r²SCAN run on AgTl2AsTe2 (I-4m2) finished: formation energy from the elements = -0.09 eV per atom
GGA-PBEsol run on Hf2Rh (P-3m1) finished: formation energy from the elements = -0.41 eV per atom [lab value: Hf2Rh (Fd-3m): formation enthalpy -201 kJ/mol (give or take 0.016)]
LDA run on YCuIn5 (P4/mmm) finished: formation energy from the elements = -0.27 eV per atom
LDA run on ScGe2TaO6 (Amm2) finished: formation energy from the elements = -2.58 eV per atom
PET-OMat-S (machine-learned potential) run on SrTiNiAs2 (I-4m2) finished: formation energy from the elements = -0.87 eV per atom
r²SCAN run on Ti4Ru4C3N (I4mm) finished: formation energy from the elements = -0.76 eV per atom
MACE-MPA-0 (machine-learned potential) run on Ca3Zn (P-6m2) finished: formation energy from the elements = -0.03 eV per atom
LDA run on K2CdBr4 (C2/m) (remark: doubtful: it relaxed to a cell whose proportions differ from the given one's by over 8%) finished: formation energy from the elements = -1.68 eV per atom